DFT results

Li$_{2}$VO$_{2}$F (lithium vanadium oxyfluoride), film, in (100) orientation,, film thickness ~9 Å, plane indexed on the ordered lattice, Ni replacing the outermost V atoms by PBEsol => theoretical energy gap 0.00 eV
ordered Hf$_{0.5}$Zr$_{0.5}$Se$_{3}$, 2D sheet by WC (remark: doubtful: the gap is so narrow that the bands may be crossed or inverted) => theoretical energy gap 0.11 eV
(010)-oriented monoclinic Fe$_{2}$Ni$_{3}$Al$_{5}$ surface (space group C2/m), 5.9 Å thin film by PBE (remark: doubtful) => theoretical energy gap 0.00 eV
monoclinic ordered SnSe$_{0.5}$Te$_{0.5}$ (space group C2/m), 2D sheet, 2-layer stack by LDA => theoretical energy gap 0.61 eV
B3 magnesium selenide by HSE06@PBE => theoretical energy gap 3.43 eV; vs experiment: band gap = 4.05 eV (zinc blende, 300 K)
(0001)-oriented rhombohedral ScInO$_{3}$ surface (space group R-3), 9.7 Å thin film by PBE => theoretical energy gap 2.80 eV
AgO4I (space group I-42m) by PBEsol => theoretical energy gap 0.00 eV; vs experiment: AgO4I (I41/a): band gap = 1.69 eV (direct)
GaAlO$_{3}$, film, in (100) orientation,, thickness ≈ 12 Å, indices referred to the ordered cell by HSE06@PBE => theoretical energy gap 4.98 eV
orthorhombic Al$_{3}$As$_{2}$Sb (space group Imm2) by PBE+D3(BJ) => theoretical energy gap 1.17 eV
GaN (gallium mononitride), film, in (10-10) orientation,, ~14 Å thick by PBE+D3 => theoretical energy gap 1.76 eV
cubic LaBi$_{3}$Se$_{4}$ (space group Pm-3m) by LDA => theoretical energy gap 0.00 eV
orthorhombic SnS$_{2}$ (stannic sulfide) (space group Fdd2) by HSE06 => theoretical energy gap 2.97 eV; vs experiment: SnS2 (CdI2 type, P-3m1): band gap = 2.22 eV (single crystal, 300 K, indirect, allowed transitions, optical absorption)
InP (indium monophosphide) by revTPSS => theoretical energy gap 0.56 eV; vs experiment: band gap = 1.3 eV (p-type)
monoclinic disilver carbonate by r2SCAN => theoretical energy gap 0.81 eV; vs experiment: band gap = 2.5 eV (monoclinic)
(110)-oriented B2 TiZn surface, 4.4 Å thin film by HSE06 => theoretical energy gap 0.00 eV
(001)-oriented wolframite indium orthotantalate surface (space group P2/c), 10.3 Å thin film by optB86b-vdW => theoretical energy gap 2.75 eV
rhombohedral ScAlO$_{3}$ (scandium orthoaluminate) (space group R3c) by r²SCAN0 => theoretical energy gap 7.78 eV
monoclinic TaNbO$_{5}$ (space group P2$_{1}$/m) by PBEsol => theoretical energy gap 2.08 eV
(11-20)-oriented rhombohedral ordered AlP$_{0.5}$As$_{0.25}$Sb$_{0.25}$ surface (space group R3m), 6.0 Å thin film by HSEsol (remark: doubtful: the step to a band edge, which was taken from another method's bands, may not hold here) => theoretical energy gap 0.55 eV
KF (potassium fluoride), film, in (110) orientation,, ~11 Å thick by HSE06 => theoretical energy gap 6.22 eV
(11-20)-oriented trigonal LuYO$_{3}$ surface (space group P3m1), 3.6 Å thin film by HSE06@PBE => theoretical energy gap 4.29 eV
(001)-oriented tetragonal RuIn$_{3}$ surface (space group P4$_{2}$/mnm), 7.2 Å thin film by r2SCAN => theoretical energy gap 0.00 eV
Zn2AsI (space group P3m1), (11-20) surface, 4.2 Å film by HSE06@PBE => theoretical energy gap 3.46 eV
tetragonal ordered Al$_{0.5}$In$_{0.5}$P (space group P-4m2) by HSE06@PBE => theoretical energy gap 2.29 eV; vs experiment: Al0.5In0.5P (zincblende random alloy, F-43m): smallest direct gap = 2.6 eV (film, low-temperature optical absorption)
Cs6OBrCl3 (space group R-3c) by PBE => theoretical energy gap 2.27 eV
orthorhombic MgCl$_{2}$ (anhydrous magnesium chloride) (space group Pmma) by r²SCAN+D3(BJ) => theoretical energy gap 5.21 eV; vs experiment: MgCl2 (R-3m): band gap = 9.2 eV
orthorhombic LiAl$_{5}$O$_{8}$ (space group Pmna) by HSEsol => theoretical energy gap 6.85 eV
zinc aluminate spinel (space group Fd-3m) by PBEsol => theoretical energy gap 3.97 eV
trigonal Mg$_{3}$Zn$_{2}$CdS$_{3}$Se$_{3}$ (space group P31m) by HSE06@PBE => theoretical energy gap 2.83 eV
Ta2O5 (space group Cmmm) by PBE => theoretical energy gap 2.24 eV; vs experiment: Ta2O5 (phase not stated): band gap = 4.0 eV
(10-10)-oriented hexagonal MoAl$_{5}$ surface (space group P6$_{3}$22), 4.3 Å thin film by r²SCAN+rVV10 => theoretical energy gap 0.00 eV
Sb4Se5S, sheet by HSE03 => theoretical energy gap 1.44 eV